Calculated properties

Cs2SO4 [Pnma] by r2SCAN -> cell volume per atom 20.3 Å3/atom; vs lab value: volume = 20.13 Å³/atom (diffraction)
V5Ge3 [I4/mcm, #140] by HSE06+D3 -> E_f -0.60 eV per atom; vs lab value: formation enthalpy = -0.4299 eV/atom (tetragonal, 298 K)
Sn2BaS5 [Pccn, #56], based on the r²SCAN-rVV10 crystal structure by G0W0@r2SCAN -> computed smallest direct gap 2.85 eV
Cs3Nb2AsSe11 [Cc] by r2SCAN0 -> computed band-gap energy 2.87 eV
red bronze Mo3KO9 [C2/m, #12] by HSEsol -> spin magnetic moment of Mo 0.00 μ_B
InSmBa2Se5 [Cmc21, #36] by BLYP -> cell volume per atom 33.5 Å3/atom; vs lab value: volume = 29.67 Å³/atom (153 K, diffraction)
KAsSe2 [Cc, #9] by PBE0 -> computed band-gap energy 3.12 eV
In6S7 [P21/m, #11] by PBE0 -> computed smallest direct gap 1.55 eV; vs lab value: band gap = 0.93 eV (optical band-edge spectroscopy)
alpha-FeP4 by BEEF-vdW -> a 4.634 Å, b-axis length 13.718 Å, lattice parameter c 7.037 Å, crystallographic angle β 101.51 deg
Heusler AlHfPd2 by rVV10 -> a 6.463 Å; vs lab value: a = 6.376 Å (polycrystal, powder XRD)
TiAl3-type Pt3V by PBEsol -> cell volume per atom 14.4 Å3/atom; vs lab value: volume = 14.58 Å³/atom (diffraction)
Mo by r2SCAN -> cohesive energy per atom 5.62 eV per atom; vs lab value: cohesive energy = 6.81 eV per atom (300 K)
cubic Heusler GaMnNi2 by revPBE+D3 -> E_f -0.32 eV per atom; vs lab value: formation enthalpy = -119 kJ/mol (give or take 0.04, by high-temperature direct reaction calorimetry)
K3B6O10Cl [R3m, #160] by BLYP -> computed smallest direct gap 5.29 eV
CeB4 [P4/mbm] by HSE06 -> cell volume per atom 10.8 Å3/atom; vs lab value: volume = 10.64 Å³/atom (diffraction)
CdYCsSe3 [Cmcm, #63] by LDA -> E_f -1.39 eV per atom
Ca2N [R-3m, #166] by rVV10 -> elastic stiffness c33 55.7 GPa, elastic stiffness c44 4.0 GPa, elastic stiffness c66 37.4 GPa
SbF3 [Ama2] by HSE06, corrected for spin-orbit coupling -> computed smallest direct gap 6.00 eV
La5Si3 [I4/mcm] by BEEF-vdW -> cell volume per atom 28.0 Å3/atom; vs lab value: volume = 28.05 Å³/atom (diffraction)
scheelite-type BaWO4 [I41/a] by vdW-DF-cx -> a 5.615 Å, lattice parameter c 12.618 Å; vs lab value: a = 5.613, c = 12.72 Å (tetragonal)
PbHfO3 [Pbam] by B3LYP -> computed smallest direct gap 4.41 eV; vs lab value: band gap = 3.4 eV (perovskite, optical measurement)
Ga3Ce3Ge2O10S3 [P-62c, #190], geometry optimized with r2SCAN by TASK -> computed smallest direct gap 0.56 eV
Lu5Ge3 [P63/mcm, #193] by optB86b-vdW -> cell volume per atom 22.5 Å3/atom
orthorhombic YF3 [Pnma, #62] by revTPSS -> E_f -4.11 eV per atom; vs lab value: formation enthalpy = -410.7 kcal/mol (orthorhombic, 298 K)